## ordered Mg0.2Cd0.8S (space group R3m)
MACE-MPA-0 (machine-learned potential) results
bulk modulus: 52 GPa

## MoW2Si6 (space group C2/m)
PET-MAD-S 1.6 (machine-learned potential) results
bulk modulus: 198 GPa

## YScIn2N4 (space group C2)
PET-OMat-S (machine-learned potential) results
bulk modulus: 159 GPa

## NbLuO4 (space group P21)
MACE-MPA-0 (machine-learned potential) results
bulk modulus: 179 GPa

## 2H-GaAs
LDA results
bulk modulus: 74 GPa
expt.: GaAs (F-43m): bulk modulus 75.2 GPa (300 K)

## CrN (space group I4/mmm)
PBEsol results
bulk modulus: 271 GPa
expt.: CrN (Pnma): bulk modulus 243 GPa (zero-pressure modulus from compression)

## NbSiC2 (space group P63mc)
SevenNet-0 (machine-learned potential) results
remark: doubtful: it relaxed to a cell whose proportions differ from the given one's by over 8%
bulk modulus: 187 GPa

## InGaAl2O6 (space group R3)
PBE results
bulk modulus: 191 GPa